Simulation summary

Crystal & Space group & Case & measured & Method & Remark & Result \\
\hline
hexagonal Pt2Ir3La & P6/mmm, hexagonal & - & - & optB88-vdW & - & calculated E_gap 0.0 eV \\
tetragonal Al2CuSc3 & P4/mmm, tetragonal & - & - & DFT (PBEsol) & - & N(E) within ~0.2 eV of E_F 0.664 states/eV per atom; Voigt–Reuss–Hill shear modulus 46.70 GPa; Young's modulus (Voigt–Reuss–Hill average) 118.6 GPa; c11 128.4 GPa; c12 54.32 GPa; c13 75.85 GPa \\
trigonal TlPbKBr6 & P312, trigonal & - & - & DFT (PBEsol) & - & E_f -1.0 eV per atom \\
rhombohedral ordered Ga0.5Al0.5P0.5As0.5 & R3m, rhombohedral & - & - & PET-MAD-S 1.6+D3(BJ) (machine-learned potential) & - & cell volume per atom 21 Å³ per atom \\
NbRhSn & F-43m & +1.5% uniaxial strain along [111], other dimensions held & - & HSE06 hybrid DFT & - & calculated E_gap 1.3 eV \\
TiPdAu & I4mm & -0.5% biaxial strain in the (110) plane & - & PET-OMAD-S (machine-learned potential) & - & cell volume per atom 15 Å³ per atom \\
ScAlWO6 & P312 & - & - & r2SCAN meta-GGA & - & mass density 6.044 g/cc; mean nearest-neighbour distance 1.930 Å; lattice constant a 4.943 Å; unit cell dimension c 4.568 Å; mean distance between the scandium site and the 6 closest atoms 2.144 Å \\
Zr2AlC & R3m & - & - & r2SCAN meta-GGA & - & N(E) within ~0.4 eV of E_F 0.396 states/eV per atom \\
rhombohedral ordered MgS0.25Se0.75 & R3m, rhombohedral & - & - & r2SCAN meta-GGA & - & cell volume per atom 25 Å³ per atom \\
In2ZrN2 & R-3m & - & - & DFT-LDA & doubtful: the gap is so narrow that the bands may be inverted & hole eff. mass (directional harmonic avg.) 0.147 m₀ \\
Sc2TiSe4 & Cmmm & on the lattice of Sc2HfSe4 & - & HSE06 hybrid DFT & - & calculated E_gap 0.0 eV \\
chalcopyrite-type SnZnSb2 & - & - & - & DFT (PBEsol) & - & cell volume per atom 31 Å³ per atom \\
monoclinic Zn4Pt4AgCuLa2 & P2/m, monoclinic & - & - & SevenNet-0 (machine-learned potential) & - & Voigt–Reuss–Hill shear modulus 34.44 GPa; Young's modulus (Voigt–Reuss–Hill average) 94.87 GPa; largest normal-mode wavenumber at the simulation cell's Brillouin-zone center 241.6 cm-1; ΔH_mix relative to LaAgPt2Zn2 (Cccm) and LaCuPt2Zn2 (Cccm) -2.618 meV atom⁻¹; polycrystalline Poisson's ratio ν (Hill average) 0.377; polycrystalline P-wave velocity 3.950 km s⁻¹ \\
trigonal Se & P3_121, trigonal & +0.8% isotropic strain within the (11-20) plane & unstrained Se (P3221): volume = 27.10 Å³/atom (diffraction) & PBEsol+D3 & doubtful: it relaxed to a cell whose proportions differ from the given one's by over 8% & cell volume per atom 23 Å³ per atom \\
trigonal Zn3Hg2MgS6 & P3m1, trigonal & under 0.5 GPa & - & HSE06 hybrid DFT & - & cell volume per atom 22 Å³ per atom \\
monoclinic InKRb2Br4 & P2/m, monoclinic & - & - & HSE06 hybrid DFT & - & mean nearest-neighbour (NN) distance of bromine for a coordination number of 6 3.417 Å \\
orthorhombic AuF2 & Cmce, orthorhombic & uniaxially strained by +1% along [001] & - & rVV10 & - & N(E) within ~0.2 eV of E_F 0.530 states/eV per atom; energy relative to the unstrained structure 0.096 meV atom⁻¹; axial stress under uniaxial loading (tensile positive) 0.211 GPa \\
tetragonal ordered Mg0.75Zn0.25Se & I-42m, tetragonal & - & - & SevenNet-0 (machine-learned potential) & - & Voigt–Reuss–Hill shear modulus 18.46 GPa; Young's modulus (Voigt–Reuss–Hill average) 49.18 GPa; c11 63.34 GPa; c12 41.90 GPa; c13 41.59 GPa; c33 62.77 GPa \\
monoclinic ordered In0.625Al0.375P & Cm, monoclinic & - & - & GFN1-xTB (tight binding) & - & elastic Debye temperature θ_D 314.0 K \\
BeO & P42/mnm & +3% biaxial strain in the (110) plane & unstrained BeO (P42/mnm): volume = 6.97 Å³/atom (diffraction) & DFT (PBEsol) & - & cell volume per atom 7 Å³ per atom \\
rhombohedral Mg2Pb5S5Se2 & R3m, rhombohedral & - & - & HSE06 hybrid DFT & - & calculated minimum direct energy gap 1.033 eV \\
Si & P21/m & at 4 GPa & Si (Fd-3m) at ambient pressure: highest zone-centre phonon = 520 cm⁻¹ (Raman scattering) & r2SCAN meta-GGA & without LO-TO splitting & highest phonon wavenumber at q = 0 (without LO–TO splitting) 578 cm-1 \\
tetragonal AlAuCa & P4/nmm, tetragonal & - & - & r2SCAN meta-GGA & - & mass density 6.619 g/cc; mean nearest-neighbour distance 2.802 Å; lattice constant a 4.309 Å; unit cell dimension c 7.134 Å; mean distance between the gold site and the 4 closest atoms 2.615 Å \\
AgGa7 & Fm-3m & - & - & PET-OMat-S (machine-learned potential) & - & bulk modulus B 55 GPa \\